DFT-PBEsol run on Pb₅S₂Se₃ (C2/m) finished: lattice constant a = 14.12 Å, lattice constant b = 4.260 Å, lattice constant c = 10.43 Å, density = 8.131 g/cm³, mean distance to the nearest neighbour = 2.984 Å, β of the conventional cell = 119.5 °
DFT-PBE run on TaNbAsP (Imm2), +1% uniaxial strain along [100] finished: lattice constant a = 3.409 Å, lattice constant b = 3.421 Å, lattice constant c = 11.56 Å, density = 9.357 g/cm³, mean distance to the nearest neighbour = 2.568 Å, shortest distance from Ta to its first shell of neighbours = 2.574 Å
GFN1-xTB (tight binding) run on Co₃Ni₂Si₁₀ (C2/m), +2% uniaxial strain along [001] finished: volume = 14 Å³ per atom
DFT-PBEsol run on MnGa₂O₄ (Fd3̄m) finished: transverse speed of sound in a polycrystal = 3.319 km/s, elastic Debye temperature = 504.1 K
SevenNet-0 (machine-learned potential) run on Zn₆S₄SeTe (P3m1) finished: formation energy = -0.7 eV per atom
SevenNet-l3i5 (machine-learned potential) run on Cu₂CdSnO₄ (P3̄m1), -1% uniaxial strain along [1-100] finished: volume = 15 Å³ per atom
DFT-PBE run on cubic PbTiO3 (Pm-3m), started as Pmmm finished: volume = 13 Å³ per atom [experiment: PbTiO3 (P4mm): volume = 12.63 Å³/atom (diffraction)]
DFT-r2SCAN run on ZnCdGeSiO₆ (R3), +3% uniaxial strain along [0001] finished: energy relative to the unstrained cell = 4.190 meV/atom, uniaxial stress, positive in tension = 4.015 GPa
DFT-PBEsol run on TiCoSi (P6̄2m), +1% uniaxial strain along [1-100] finished: density of states within about 0.2 eV of the Fermi level = 0.755 states/eV per atom, energy relative to the unstrained cell = 0.973 meV/atom, uniaxial stress, positive in tension = 2.462 GPa
DFT-PBE run on Fe₃Sn (Pm3̄m) finished: density of states within about 0.2 eV of the Fermi level = 0.791 states/eV per atom, mean Fermi velocity = 2.979 10⁵ m/s, spin polarisation near the Fermi level = -22.12 %, largest spin moment on one atom = 2.382 μB [experiment: Fe3Sn (P63/mmc): ordered moment = 2.2 μB (for Fe, saturation magnetisation)]
DFT (LDA) run on Zn₂AsBr (R3m) finished: formation energy = -0.4 eV per atom
DFT-PBEsol run on zinc-blende BP (F-43m), -1.5% biaxial strain in the (111) plane finished: volume = 11 Å³ per atom [experiment: unstrained BP (F-43m): volume = 11.68 Å³/atom (diffraction)]
DFT-r2SCAN run on In4GaPSb4 (Cm), +2% biaxial strain in the (010) plane, other dimensions held finished: energy relative to the unstrained cell = 8.424 meV/atom, mean in-plane stress, positive in tension = 2.117 GPa
HSE06@PBE run on PbZnSe₂ (R3m) finished: computed smallest direct gap = 1.912 eV
DFT-PBEsol run on Tl₂SiF₆ (Fm3̄m), -3% biaxial strain in the (111) plane, other dimensions held (remark: without LO-TO splitting) finished: highest zone-center phonon frequency = 707 cm⁻¹ [experiment: unstrained Tl2SiF6 (Fm-3m): highest zone-centre phonon = 690 cm⁻¹ (powder, ATR infrared spectroscopy)]
HSE06+D3(BJ) run on CdHgS₂ (F4̄3m) (remark: doubtful: it includes the strain energy of another functional's geometry) finished: energy relative to the R3m order = 0.004 meV/atom
MS2 run on Ru2B3 (P63/mmc) (remark: doubtful: it includes the strain energy of another functional's geometry) finished: formation energy = -0.2 eV per atom
PBE+D3(BJ) run on Mo₂S₃Te (Imm2) finished: lattice constant a = 3.229 Å, lattice constant b = 25.65 Å, lattice constant c = 5.553 Å, density = 6.003 g/cm³, mean distance to the nearest neighbour = 2.450 Å, shortest distance from Te to its first shell of neighbours = 2.694 Å
SevenNet-l3i5 (machine-learned potential) run on FeIr₃ (Pm3̄m) finished: formation energy = 0.0 eV per atom
DFT-PBE run on cubic TaN finished: Poisson's ratio (Hill average) = 0.341, longitudinal speed of sound in a polycrystal = 5.719 km/s, transverse speed of sound in a polycrystal = 2.808 km/s, elastic Debye temperature = 425.0 K
LAK run on KNbO₃ (Pm3̄m), on the lattice of AgNbO3 (remark: without LO-TO splitting) finished: highest zone-center phonon frequency = 493 cm⁻¹ [experiment: unstrained KNbO3 (cubic, Pm-3m): highest zone-centre phonon = 826 cm⁻¹ (710 K, LO3 mode, IR reflectance)]
DFT-PBEsol run on WGeSi (Cmcm), -1% biaxial strain in the (010) plane finished: computed band gap = 0.0 eV
GFN1-xTB (tight binding) run on rock-salt SiC finished: shear modulus (Hill average) = 203.2 GPa, Young's modulus (Hill average) = 475.1 GPa, energy relative to the R-3m structure = 644.1 meV/atom, Poisson's ratio (Hill average) = 0.169, longitudinal speed of sound in a polycrystal = 11.90 km/s [experiment: SiC (P63mc): longitudinal speed of sound = 12.13 km/s (ceramic, pressureless sintered Enhanced Hexoloy, residual porosity, density 3.156 g/cm3, ultrasonic); SiC (phase not stated): Poisson's ratio = 0.16 (engineering ceramic); SiC (α, P63mc): shear modulus = 177 GPa (ceramic, sintered), Young's modulus = 390 GPa (ceramic, sintered)]
PET-OMat-S+D3(BJ) (machine-learned potential) run on Ba₂ZrTiO₆ (Fm3̄m), +1.5% uniaxial strain along [110] finished: volume = 14 Å³ per atom